DFT results

Q: What does DFT-PBE give for ordered W0.5Mo0.5 in Imma?
A: The V/N is 16.0 Å³/atom.

Task: estimate the SevenNet-l3i5 (machine-learned potential) result for SrLaCuBO5 in P4bm.
Answer: formation enthalpy -2.48 eV per atom

Q: What does DFT-PBEsol give for the (100) surface of HfCoNiSi2 in I-4m2 (5.5 Å film)?
A: The average nearest-neighbor distance ⟨dNN⟩ is 2.309 angstrom, the film thickness t from the outermost nuclear positions is 4.149 angstrom and the minimum nearest-neighbour distance is 2.162 angstrom.

Q: What does DFT-PBE give for the (10-10) surface of Hf2NbN3 in P-3m1 (11.0 Å film)?
A: The workfunction is 4.13 eV.

Task: estimate the rev-vdW-DF2 result for a two-dimensional structure of alpha-lead monoxide (4-layer slab).
Answer: electron affinity χ 2.80 eV

Task: estimate the rev-vdW-DF2 result for a two-dimensional structure of SnSb2Te4 in R-3m (1-layer).
Answer: electron affinity χ 4.45 eV

Task: estimate the DFT-PBEsol result for AsSbSTe2 in R3m.
Answer: lattice constant a 4.021 angstrom and lattice parameter c 28.32 angstrom

Q: What does SevenNet-0 (machine-learned potential) give for Cu2NiO4 in Imma (remark: doubtful: it relaxed to a cell whose proportions differ from the given one's by over 8%)?
A: The V/N is 10.2 Å³/atom.

Task: estimate the DFT-PBE result for the (11-20) WC-type niobium mononitride surface (film thickness 8.9 Å).
Answer: workfunction 4.08 eV
When NbN (phase not stated) is measured, the work function is 3.92 eV.

Task: estimate the mBJ result for ZrGeO4 (zirconium germanate) in Pmn2_1.
Answer: calculated band gap 5.78 eV

Task: estimate the DFT (LDA) result for V_Al^0 (site 2 of 2) in InAl2As3 in P3m1 (simulation box of 24 atoms) (remark: doubtful: the moment doesn't fit the electron count, so bands are partly filled on this k-mesh).
Answer: M_tot per cell 0.658 μB and largest on-site spin moment 0.038 μB

Task: estimate the PBE+D3(BJ) result for ordered Cd0.25Zn0.75Se0.75Te0.25 in Pmm2.
Answer: V/N 25.7 Å³/atom

Task: estimate the DFT-r2SCAN result for the (11-20) RuNi surface in R-3m (film thickness 7.8 Å).
Answer: average nearest-neighbor distance ⟨dNN⟩ 2.471 angstrom, film thickness t from the outermost nuclear positions 6.208 angstrom and minimum nearest-neighbour distance 2.446 angstrom

Q: What does rev-vdW-DF2 give for a two-dimensional structure of 3R-tungsten disulphide (2-layer slab) (remark: doubtful)?
A: The valence band maximum below the vacuum level is 5.45 eV.
Measurements on WS2 (R3m) find an ionisation energy of 5.74 eV (film, 1 layer).

Task: estimate the HSE06@PBE result for the (001) surface of SnGeO4 in P21/c (5.0 Å film).
Answer: calculated minimum vertical band gap 2.372 eV

Task: estimate the PBE+D3 result for a neutral Sr interstitial in LiSrN in P42/mmc (24-atom cell).
Answer: largest on-site spin moment 0.000 μB